Na2Cd3Si3O10 (C2/c): calculated and measured properties

Volume
- calculated, r²SCAN: 12.85 Å³/atom
- lab: 12.45 Å³/atom (diffraction)
- lab: 12.68 Å³/atom (diffraction)